Simulation summary

compound & symmetry & system & experiment & functional & result \\
\hline
Cd₂Se₃Zn & Imm2 & - & - & GGA-PBEsol & calculated density 5.581 g/cm^3; nearest-neighbor distance averaged over all atoms 2.508 Å; lattice parameter along the a axis 4.181 Å; lattice parameter b 12.59 Å; c lattice constant 5.960 Å; mean Se-site bond distance (CN = 4) 2.573 Å \\
Al₂GaN₆Sc₃ & R3 & - & - & GGA-PBE & calculated density 3.718 g/cm^3; nearest-neighbor distance averaged over all atoms 1.962 Å; lattice parameter along the a axis 5.813 Å; c lattice constant 15.69 Å; mean Al-site bond distance (CN = 4) 1.958 Å \\
AgS₂Sb & R3m & - & AgS2Sb (miargyrite, C2/c): density = 5.29 g/cm³ (X-ray density from unit cell) & r²SCAN & calculated density 4.742 g/cm^3; nearest-neighbor distance averaged over all atoms 2.524 Å; lattice parameter along the a axis 4.551 Å; c lattice constant 17.21 Å; mean Ag-site bond distance (CN = 4) 2.653 Å \\
NaCdAsO4 & Pnma & - & a = 11.159, b = 6.55, c = 5.233 Å (293 K, diffraction, on the paper's own axes) & GGA-PBE & calculated density 4.541 g/cm^3; nearest-neighbor distance averaged over all atoms 1.894 Å; lattice parameter along the a axis 11.34 Å; lattice parameter b 6.665 Å; c lattice constant 5.310 Å; mean Cd-site bond distance (CN = 6) 2.356 Å \\
rutile NbO₂ & - & - & density = 5.9 g/cm³ (rutile type), a = 4.846, c = 3.031 Å (rutile, high-temperature form) & GGA-PBEsol & calculated density 5.940 g/cm^3; nearest-neighbor distance averaged over all atoms 2.010 Å; lattice parameter along the a axis 4.918 Å; c lattice constant 2.887 Å; mean Nb-site bond distance (CN = 6) 2.042 Å \\
cubic perovskite NbO₃Sr & Pm-3m & -2.25% biaxial strain in the (110) plane & - & GGA-PBEsol & calculated density 5.992 g/cm^3; nearest-neighbor distance averaged over all atoms 2.145 Å; shortest center-to-vertex distance in the O coordination polyhedron 1.964 Å; longest O bond length in the first coordination shell 2.008 Å; ε_⊥ (normal to the (110) plane) 2.100 % \\
Ba₂BiO₆Ta & P4/mmm & - & - & GGA-PBEsol & calculated density 8.079 g/cm^3; nearest-neighbor distance averaged over all atoms 2.246 Å; lattice parameter along the a axis 4.268 Å; c lattice constant 8.581 Å; mean Ta-site bond distance (CN = 2) 1.923 Å \\
LiMg2Pt & Fm-3m & +0.5% biaxial strain in the (001) plane & - & GGA-PBEsol & calculated density 6.433 g/cm^3; nearest-neighbor distance averaged over all atoms 2.759 Å; shortest center-to-vertex distance in the Pt coordination polyhedron 2.759 Å; longest Pt bond length in the first coordination shell 2.759 Å; ε_⊥ (normal to the (001) plane) -0.670 % \\
CdAl2Se2Te2 & P1 & - & - & GGA-PBEsol & calculated density 4.840 g/cm^3; nearest-neighbor distance averaged over all atoms 2.501 Å; lattice parameter along the a axis 7.157 Å; lattice parameter b 7.159 Å; c lattice constant 8.172 Å \\
α-quartz GeO2 & P3121 & - & density = 4.2797 g/cm³ (quartz form, X-ray), a = 4.98 Å (quartz) & GGA-PBEsol & calculated density 4.251 g/cm^3; nearest-neighbor distance averaged over all atoms 1.754 Å; lattice parameter along the a axis 4.987 Å; c lattice constant 5.692 Å; minimum distance from Ge to any other atom 1.754 Å \\
Al₃B₅Ge & Amm2 & - & - & GGA-PBE & calculated density 3.641 g/cm^3; nearest-neighbor distance averaged over all atoms 1.976 Å; lattice parameter along the a axis 3.572 Å; lattice parameter b 3.116 Å; c lattice constant 17.02 Å; mean Ge-site bond distance (CN = 3) 2.042 Å \\
Al₂As₂GaN & P3m1 & - & - & GGA-PBE & calculated density 4.187 g/cm^3; nearest-neighbor distance averaged over all atoms 2.221 Å; lattice parameter along the a axis 3.747 Å; c lattice constant 9.379 Å; mean N-site bond distance (CN = 4) 2.154 Å \\
Br₂KLi & P4/mmm & - & - & GGA-PBE & calculated density 3.114 g/cm^3; nearest-neighbor distance averaged over all atoms 3.272 Å; lattice parameter along the a axis 3.779 Å; c lattice constant 23.06 Å; first-shell ⟨d⟩ at the K site 3.561 Å \\
Ge₂W & I4/mmm & - & density = 12.1 g/cm³ (MoSi2 type, X-ray density, Ge-rich limit of homogeneity range, X-ray powder diffraction), a = 3.32, c = 8.192 Å (β, MoSi2 type, synthesised at high pressure) & PBE+D3(BJ) & calculated density 12.16 g/cm^3; nearest-neighbor distance averaged over all atoms 2.682 Å; lattice parameter along the a axis 3.309 Å; c lattice constant 8.206 Å; mean Ge-site bond distance (CN = 4) 2.690 Å \\
C₂Hf₄PbZn & P-6m2 & - & - & GGA-PBE & calculated density 12.05 g/cm^3; nearest-neighbor distance averaged over all atoms 2.478 Å; lattice parameter along the a axis 3.330 Å; c lattice constant 14.51 Å; mean Hf-site bond distance (CN = 3) 2.283 Å \\
MgO₃Zn₂ & P6₃mc & - & - & GGA-PBEsol & calculated density 4.746 g/cm^3; nearest-neighbor distance averaged over all atoms 1.972 Å; lattice parameter along the a axis 3.255 Å; c lattice constant 15.49 Å \\
Bi₈Se₉ & R-3m & - & a = 4.222, c = 97.1 Å (powder X-ray diffraction) & r²SCAN+D3(BJ) & calculated density 7.818 g/cm^3; nearest-neighbor distance averaged over all atoms 2.914 Å; lattice parameter along the a axis 4.189 Å; c lattice constant 99.91 Å; first-shell ⟨d⟩ at the Se site 2.970 Å \\
Ba₂MoNiSe₆ & Fm-3m & - & - & GGA-PBEsol & calculated density 6.308 g/cm^3; nearest-neighbor distance averaged over all atoms 2.631 Å; lattice parameter along the a axis 9.834 Å; mean Se-site bond distance (CN = 2) 2.458 Å \\
Ti3ZrO8 & Pm & - & - & r²SCAN & calculated density 2.847 g/cm^3; nearest-neighbor distance averaged over all atoms 1.862 Å; lattice parameter along the a axis 6.043 Å; lattice parameter b 3.806 Å; c lattice constant 9.200 Å; lattice angle β of the conventional cell 90.87 degrees \\
HfO₄Ti & P-4m2 & - & HfO4Ti (Pbcn): density = 7.21 g/cm³ & GGA-PBE & calculated density 7.478 g/cm^3; nearest-neighbor distance averaged over all atoms 1.994 Å; lattice parameter along the a axis 3.510 Å; c lattice constant 5.232 Å; mean Ti-site bond distance (CN = 4) 1.968 Å \\
AuGaO₂ & P3m1 & - & - & GGA-PBE & calculated density 8.906 g/cm^3; nearest-neighbor distance averaged over all atoms 1.979 Å; lattice parameter along the a axis 3.147 Å; c lattice constant 6.492 Å; mean Au-site bond distance (CN = 4) 2.398 Å \\
CuAu-ordered AlGaN₂ & - & - & - & LDA & calculated density 4.845 g/cm^3; nearest-neighbor distance averaged over all atoms 1.896 Å; lattice parameter along the a axis 3.120 Å; c lattice constant 4.391 Å; mean N-site bond distance (CN = 4) 1.908 Å \\
zinc-blende InAs & F-43m & -2% biaxial strain in the (001) plane & unstrained InAs (cubic, F-43m): density = 5.667 g/cm³ (300 K) & GGA-PBEsol & calculated density 5.691 g/cm^3; nearest-neighbor distance averaged over all atoms 2.621 Å; shortest center-to-vertex distance in the In coordination polyhedron 2.621 Å; longest In bond length in the first coordination shell 2.621 Å; ε_⊥ (normal to the (001) plane) 2.219 % \\
Al₃C₅Ta₃ & P6₃/mmc & - & - & r²SCAN & calculated density 9.297 g/cm^3; nearest-neighbor distance averaged over all atoms 2.083 Å; lattice parameter along the a axis 3.251 Å; c lattice constant 26.69 Å; mean Ta-site bond distance (CN = 6) 2.296 Å \\